First-principles data

compound  space group  system  method  remark  result  lab value
Ca6HfSe2S6  Fm-3m  -  mBEEF  -  ΔE_f -2.21 eV/atom  -
ScAgZnAl  F-43m  under biaxial strain of +2% in the (001) plane  HSE06 hybrid DFT  -  atomic volume 17.4 Å3/atom  -
WPtCu  P4/nmm  -  LAK  -  theoretical band-gap energy 0.00 eV  -
GaAl2P2Sb  I-4m2  at a pressure of 4 GPa  DFT-LDA  -  theoretical band-gap energy 0.83 eV  -
SrCuIn  C2/m  -  HSE06 hybrid DFT  -  DOS within ~0.2 eV of E_F 0.412 states/eV per atom  -
CdHgS2  R3m  at 1.5 GPa  HSE06 hybrid DFT  -  change in cell volume -2.361 %  -
Sn6SiS8  F-43m  -  rVV10  -  bulk modulus K 14 GPa  -
CuPSe  Pmn2_1  -  r2SCAN+rVV10  -  atomic volume 17.4 Å3/atom  -
BeO (beryllium oxide)  P4_2/mnm  under biaxial strain of +3% in the (110) plane  DFT (PBEsol)  -  energy relative to the unstrained structure 18.14 meV/atom; average in-plane normal stress (+ tensile, − compressive) 13.04 GPa  -
chalcopyrite ZnGeAs2  I-42d  +3.6% biaxial strain in the (001) plane  Hartree-Fock  -  atomic volume 25.0 Å3/atom  unstrained ZnGeAs2 (I-42d): volume 22.40 Å³/atom (diffraction)
HfZrO4 (HZO)  Pmmn  +2.25% [010]/[100] shear strain  r2SCAN meta-GGA  without LO-TO splitting  highest optical phonon frequency at Γ 669 cm⁻¹  -
Ni2STe  P-4m2  using the Cu2STe cell parameters  DFT (PBEsol)  -  DOS within ~0.2 eV of E_F 1.157 states/eV per atom; average v_F 3.535 10⁵ m/s  -
Al5PSb4  I-4  -  PET-OMat-S+D3(BJ) (machine-learned potential)  -  bulk modulus K 60 GPa  -
LaAuCu4  F-43m  -  r2SCAN meta-GGA  -  electron-phonon mass enhancement parameter λ 0.306; mean free path l_e of conduction electrons at room temperature 7.599 nm  -
Li2InGaTe4  I-4  -  MACE-MPA-0 (machine-learned potential)  -  elastic constant C44 17.65 GPa; ν_VRH 0.297; longitudinal acoustic velocity (polycrystalline average) 3.008 km/s; aggregate shear-wave velocity V_S 1.617 km/s; Debye temperature from elastic constants 169.4 K  -
Rb2PbF2Cl2  I4/mmm  -  r2SCAN meta-GGA  -  atomic volume 27.7 Å3/atom  -